Calculated properties

We ran RPBE on Ba2TiPbO6 (space group P4/mmm) (at 10 GPa) and found that its calculated direct band gap is 0.617 eV.

When Cd2Zn2S3Se (space group P3m1) is calculated with HSE06 hybrid DFT, the calculated direct band gap is 2.255 eV.

We ran GW (G₀W₀@PBE) on Hf2ZrSSe5 (space group P3m1) (+1.6% biaxial strain in the (0001) plane) and found that its calculated direct band gap is 1.698 eV.

When a sheet of BiSbTe3 (+1% biaxial strain in its plane) is calculated with LDA (VWN), the calculated direct band gap is 0.978 eV.

When MoSeTe (space group P-3m1) is calculated with HSE06@PBE, the calculated direct band gap is 1.761 eV.

We ran DFT (PBEsol) on Pb2SeTe (space group Pmc21) (+3% biaxial strain in the (100) plane, other dimensions held) and found that its calculated direct band gap is 0.630 eV. Experimentally, unstrained PbSe0.5Te0.5 (alloy, Fm-3m) has a band gap of 0.3 eV (300 K, optical gap).

We ran r2SCAN meta-GGA on wurtzite GaAs (space group P63mc) and found that its calculated direct band gap is 0.944 eV. As measured, GaAs (zincblende, F-43m) has a band gap of 1.43 eV.

We ran HSE06 hybrid DFT on Hf2S3Se (space group P3m1) (+1.5% biaxial strain in the (0001) plane) and found that its calculated direct band gap is 2.259 eV.

We ran HSE06@PBE on Ge4NF4Cl (space group Cm) and found that its calculated direct band gap is 3.559 eV.

When Ag3SI (space group R32) is calculated with HSE06@PBE, the calculated direct band gap is 1.863 eV. Measurements on Ag3SI (α, Im-3m) find an optical gap of 1.47 eV (298 K, quenched, photoacoustic spectroscopy).

When Ge (space group P43212) (+0.75% uniaxial strain along [110]) is calculated with SCAN, the calculated direct band gap is 0.354 eV.

When tetragonal BaTiO3 (space group P4mm) (+1.5% biaxial strain in the (001) plane) is calculated with GW (G₀W₀@PBEsol), the calculated direct band gap is 3.524 eV. In experiments on unstrained BaTiO3 (tetragonal, P4mm), the smallest direct gap is 3.05 eV (single crystal, 298 K, from k^2 extrapolation, optical absorption edge).